DFT results

crystal	symmetry	system	measured	method	remark	result
Hf2RhZn	P4/mmm, No. 123	-	-	DFT-LDA	-	calculated bandgap energy 0.00 eV
Ca4N2HCl	R-3m, No. 166	-	-	HSE06 hybrid DFT	doubtful	directional harmonic mean hole mass ⟨1/m_h*⟩⁻¹ 2.707 m0
lanthanum nitride	P63/mmc, No. 194	-	-	optB88-vdW	-	near-Fermi-level density of states (DOS, window half-width ≈ 0.2 eV) 0.068 states/eV per atom; relative energy vs. the wurtzite polymorph 197.5 meV/atom
half-Heusler TiFeTe	-	-	-	PBEsol+DMFT	-	maximum dynamically screened moment of a d shell in the paramagnetic state 0.040 Bohr magnetons; largest instantaneous d-shell magnetic moment 1.639 Bohr magnetons
LiMoOsAl	F-43m, No. 216	ε_biax = -2.4% in the (001) plane	-	GGA-PBEsol	-	near-Fermi-level density of states (DOS, window half-width ≈ 0.2 eV) 0.128 states/eV per atom; strain energy per atom 13.03 meV/atom; avg. in-plane stress (+ = tension) -6.251 GPa
Ga3BN2P2	P-4m2, No. 115	-	-	GGA-PBEsol	-	heat of formation -0.33 eV atom⁻¹
defect chalcopyrite cadmium aluminum selenide	I-4, No. 82	-	-	SOGGA	without LO-TO splitting	top zone-centre optical mode 375 cm^-1
Cu2CdSiS4	Pmn21	-	-	GGA-PBEsol	-	heat of formation -0.56 eV atom⁻¹
ordered Mg0.75Zn0.25O	Pmmm, No. 47	uniaxial strain ε = -1% along [010]	-	DFT-LDA	-	strain energy per atom 0.822 meV/atom; σ_uniaxial (tensile > 0) -2.731 GPa
SrLaAu2P2	P-3m1	-1.2% uniaxial strain along [11-20]	-	HSE06 hybrid DFT	-	lowest zone-centre optic mode frequency (negative when imaginary) 65.78 cm^-1
Sr2NiCuSb2	P-6m2	-	-	r2SCAN meta-GGA	-	electrical resistivity at 300 K 25.6 micro-ohm cm
Ge3Si2C	I-4m2, No. 119	-	-	DFT-LDA	-	calculated bandgap energy 0.00 eV
Sn2SiS2Se4	P3m1, No. 156	-	-	rVV10	-	shear modulus (VRH average) 17.95 GPa; VRH-averaged elastic modulus E 46.18 GPa; elastic stiffness coefficient c11 101.2 GPa; elastic stiffness coefficient c12 37.95 GPa; elastic stiffness coefficient c13 17.10 GPa
Cd2Ge2AsP3	C2	-	-	GGA-PBEsol	-	conduction-band effective mass 0.05 m0
Cs6OS2	P-3m1	-	-	MACE-MPA-0 (machine-learned potential)	-	heat of formation -0.95 eV atom⁻¹
L12 Ni3Sn	Pm-3m, No. 221	+1.6% uniaxial deformation along [001], cell otherwise fixed	-	r2SCAN meta-GGA	without LO-TO splitting	top zone-centre optical mode 253 cm^-1
TiNb3W2Al2	I4mm, No. 107	-	-	GGA-PBEsol	-	cell volume per atom 16.4 A^3/atom
LiZn3	P63/mmc, No. 194	-	-	r2SCAN meta-GGA	-	ρ 6.122 g cm⁻³; ⟨d_NN⟩ 2.661 Å; length of lattice vector a 5.435 Å; lattice parameter c 4.306 Å; average Li-site bond length (12 nearest neighbors) 2.689 Å
HfMoN	P4/nmm	-	-	GGA-PBEsol	-	near-Fermi-level density of states (DOS, window half-width ≈ 0.2 eV) 0.398 states/eV per atom; shear modulus (VRH average) 155.9 GPa; VRH-averaged elastic modulus E 392.9 GPa; elastic stiffness coefficient c11 499.1 GPa; elastic stiffness coefficient c12 161.1 GPa; elastic stiffness coefficient c13 157.6 GPa
ordered In0.25Ga0.25Al0.5N	R3m, No. 160	ε_biax = -2.4% in the (0001) plane	-	r2SCAN meta-GGA	-	calculated min. direct gap 1.288 eV
tetragonal VIr	-	under +5.4% shear between [110] and [001]	-	r2SCAN meta-GGA	-	calculated bandgap energy 0.00 eV
cobalt digermanide	Pnnm, No. 58	-	-	GGA-PBEsol	-	lowest zone-centre optic mode frequency (negative when imaginary) 56.81 cm^-1
ordered Mg0.5Zn0.5In2O4	F-43m, No. 216	uniaxial strain ε = -2.25% along [111]	-	GGA-PBEsol	-	calculated min. direct gap 1.585 eV
ScInS2	P63/mmc	-3% biaxial strain in the (0001) plane	-	HSE06 hybrid DFT	-	cell volume per atom 21.6 A^3/atom
ordered Mg0.5Cd0.5O	R-3m, No. 166	ε_biax = +2.4% in the (0001) plane	-	r2SCAN meta-GGA	without LO-TO splitting	top zone-centre optical mode 496 cm^-1
ordered CaZnS1.25Se0.75	P3m1, No. 156	-	-	PET-MAD-S 1.6 (machine-learned potential)	-	cell volume per atom 26.2 A^3/atom
InRh2NiC	P4/mmm	-	-	r2SCAN meta-GGA	-	ρ 10.08 g cm⁻³; ⟨d_NN⟩ 2.155 Å; length of lattice vector a 4.074 Å; lattice parameter c 3.885 Å; average In-site bond length (12 nearest neighbors) 2.837 Å
magnesite (magnesium carbonate)	R-3c, No. 167	ε_biax = +1.5% in the (0001) plane	MgCO3 (R-3c): thermal conductivity 7.95 W/(m K) (polycrystal, 99% dense, 308 K, measured on a machined disk); unstrained MgCO3 (magnesite, R-3c): thermal conductivity 5.83 W/(m K) (polycrystal, 298 K, average over crystal orientations), thermal conductivity 5.82 W/(m K) (298 K, natural)	GGA-PBEsol	-	lowest zone-centre optic mode frequency (negative when imaginary) 211.0 cm^-1; orientation-averaged phonon thermal conductivity at room temperature 14.27 W/m·K; 300 K lattice thermal conductivity (LTC) transverse to the c axis 14.62 W/m·K; κ_L along the c axis at room temperature 13.57 W/m·K; direction-averaged lattice contribution to the thermal conductivity at room temperature with every element isotopically pure 14.64 W/m·K
RbK2ReO4	I-4	-	-	HSE06 hybrid DFT	-	lowest zone-centre optic mode frequency (negative when imaginary) 70.51 cm^-1
CaZrHf2O7	C2, No. 5	ε_biax = +2% in the (001) plane	-	PET-MAD-S 1.6 (machine-learned potential)	-	lowest zone-centre optic mode frequency (negative when imaginary) 53.97 cm^-1
Pb2Ag2SeTeF2	P4mm, No. 99	-	-	PET-MAD-S 1.6 (machine-learned potential)	-	elastic stiffness coefficient c44 10.09 GPa; Poisson's ratio ν_H in the Hill approximation 0.379; longitudinal wave velocity of the polycrystalline aggregate 2.972 km s⁻¹; polycrystalline shear wave velocity 1.312 km s⁻¹; θ_D from elastic constants 158.4 K
Tl2HgSiSe4	I-42m	+3% biaxial strain in the (100) plane	-	MN12-SX	-	calculated min. direct gap 1.951 eV